First-principles data

GGA-PBEsol gives Si5C [I-4m2, tetragonal] an electronic density of states near the Fermi level (within about 0.4 eV) of 0.100 states/eV per atom.
PET-OMAD-S (machine-learned potential) gives InGaSb2 [Pmn2_1, orthorhombic] a mean atomic volume of 31 A^3/atom.
BLYP gives the (010) face of MgZn3O4 [Amm2, orthorhombic] (11.7 Å film) (remark: doubtful: it includes the strain energy of another functional's geometry) a γ_surf of 2.4 J/m².
SevenNet-l3i5 (machine-learned potential) predicts that body-centered cubic Nb has a mean atomic volume of 18 A^3/atom. Experiment gives it a volume of 18.56 Å³/atom (diffraction).